{"compound": "ZrTi2GeO8", "space_group": "Cmm2", "system": "(100) surface, 9.7 Å film", "method": "HSE06", "VBM depth below vacuum [eV]": 8.5}
{"compound": "SnSi₂Ge₃ (110)", "space_group": "C2/m, No. 12", "system": "7.9 Å film, hydrogen-capped", "method": "LAK", "VBM depth below vacuum [eV]": 4.7}
{"compound": "SbAlTe₃ (010)", "space_group": "P2₁/m, No. 11", "system": "4.0 Å film", "method": "EV93", "VBM depth below vacuum [eV]": 5.1}
{"compound": "Cs₂SnCl₂At₂ (100)", "space_group": "I4/mmm, No. 139", "system": "13.9 Å film", "method": "TM", "VBM depth below vacuum [eV]": 4.7}
{"compound": "Ge4SSe3", "space_group": "P21/m", "system": "sheet, 1 layer", "method": "sX-LDA", "VBM depth below vacuum [eV]": 5.1}
{"compound": "SnS (tin monosulfide)", "space_group": "I4/m, No. 87", "system": "(100) surface, 11.1 Å film", "method": "HISS", "VBM depth below vacuum [eV]": 5.8, "experiment": "SnS (orthorhombic (GeS-type, Pnma)): ionisation energy = 4.87 eV ((100) face, XPS secondary cut-off)"}
{"compound": "CuSO₄ (copper sulfate)", "space_group": "P2₁/m, No. 11", "system": "free-standing 2D crystal, 2 layers", "method": "rVV10", "remark": "not the ground state", "VBM depth below vacuum [eV]": 7.4}
{"compound": "MgY2Te4", "space_group": "C2/m", "system": "(010) surface, 10.6 Å film", "method": "HSE06", "VBM depth below vacuum [eV]": 5.6}
{"compound": "GaAlAsSb (010)", "space_group": "Pmm2, No. 25", "system": "10.5 Å film", "method": "PBEsol", "VBM depth below vacuum [eV]": 4.7}
{"compound": "Sc₃AlN₄ (010)", "space_group": "Pmmn, No. 59", "system": "11.1 Å film", "method": "vdW-DF-C09", "VBM depth below vacuum [eV]": 3.7}
{"compound": "P", "system": "sheet", "method": "HSE06", "VBM depth below vacuum [eV]": 5.5}
{"compound": "BiScTe₃", "space_group": "R3m, No. 160", "system": "free-standing 2D crystal, 1 layer", "method": "rev-vdW-DF2", "remark": "doubtful", "VBM depth below vacuum [eV]": 5.4}
{"compound": "Cs₂In₂As₂O (010)", "space_group": "C2/m, No. 12", "system": "10.8 Å film", "method": "MS-PBEl", "VBM depth below vacuum [eV]": 3.7}
{"compound": "PbB2O3F2", "space_group": "P31m", "system": "sheet, 1 layer", "method": "TASK", "remark": "doubtful", "VBM depth below vacuum [eV]": 11.5}
{"compound": "CsRbHOCl (010)", "space_group": "Cm, No. 8", "system": "10.8 Å film", "method": "r²SCAN", "VBM depth below vacuum [eV]": 4.1}
{"compound": "CaHfS3", "space_group": "Pnma", "system": "(100) surface, 7.0 Å film", "method": "r²SCAN", "VBM depth below vacuum [eV]": 6.2}
{"compound": "CuC₃NH₄I", "space_group": "P1̄, No. 2", "system": "free-standing 2D crystal, 1 layer", "method": "HSE06+D3", "VBM depth below vacuum [eV]": 5.1}
{"compound": "LiCaSb (001)", "space_group": "Pnma, No. 62", "system": "16.4 Å film", "method": "HSE06", "VBM depth below vacuum [eV]": 2.8}
{"compound": "KBH₄ (potassium borohydride)", "space_group": "P4₂/nmc, No. 137", "system": "(100) surface, 7.0 Å film", "method": "SG4", "VBM depth below vacuum [eV]": 6.2}
{"compound": "KAuBr₃ (100)", "space_group": "C2/m, No. 12", "system": "10.8 Å film", "method": "r²SCAN", "VBM depth below vacuum [eV]": 5.8}
{"compound": "AsSBr", "space_group": "P2₁/m, No. 11", "system": "free-standing 2D crystal, 1 layer", "method": "LDA", "VBM depth below vacuum [eV]": 6.4}
{"compound": "ZrTiS₂Se₂", "space_group": "P2/m, No. 10", "system": "free-standing 2D crystal, 1 layer", "method": "HSE06+D3(BJ)", "remark": "doubtful: this k-mesh is coarse for a metal", "VBM depth below vacuum [eV]": 6.0}
{"compound": "ZrSnPtS₆", "space_group": "Cm, No. 8", "system": "free-standing 2D crystal, 1 layer", "method": "rVV10", "VBM depth below vacuum [eV]": 6.5}
{"compound": "Tl2HgSnTe4", "space_group": "I-42m", "system": "(100) surface, 8.4 Å film", "method": "HISS+SOC", "VBM depth below vacuum [eV]": 5.8}
{"compound": "ThCr2Si2-type BaRu₂As₂ (101)", "system": "3.9 Å film", "method": "r²SCAN", "VBM depth below vacuum [eV]": 4.3}
{"compound": "Sr2ZnPAs", "space_group": "P21/m", "system": "(100) surface, 7.0 Å film", "method": "SOGGA", "VBM depth below vacuum [eV]": 3.0}
{"compound": "La3AuS6", "space_group": "P-1", "system": "(110) surface, 7.1 Å film", "method": "HISS+SOC", "VBM depth below vacuum [eV]": 6.2}
{"compound": "In₂CrTeO₈ (010)", "space_group": "Cmmm, No. 65", "system": "3.4 Å film", "method": "MS0", "VBM depth below vacuum [eV]": 6.6}
{"compound": "Fr₂TeS₂ (110)", "space_group": "Cmc2₁, No. 36", "system": "12.8 Å film", "method": "PBEsol", "VBM depth below vacuum [eV]": 3.6}
{"compound": "Cu₂Ge₃O₈ (100)", "space_group": "C2/m, No. 12", "system": "9.6 Å film", "method": "HSE06", "remark": "not the ground state", "VBM depth below vacuum [eV]": 7.5}
{"compound": "Sn₂Ge₃Se₄Te (010)", "space_group": "Cm, No. 8", "system": "4.1 Å film", "method": "HSE06", "VBM depth below vacuum [eV]": 5.2}
{"compound": "IrPTe (010)", "space_group": "Pca2₁, No. 29", "system": "6.1 Å film", "method": "PBEsol", "VBM depth below vacuum [eV]": 5.1}